First-principles data

According to r²SCAN+rVV10, orthorhombic barium disilicide has a computed lowest direct band-gap energy E_dir of 1.136 eV. In the lab, BaSi2 (Pnma) shows a smallest direct gap of 1.39 eV (film, 500 nm, 295 K, direct absorption edge from photocurrent spectrum).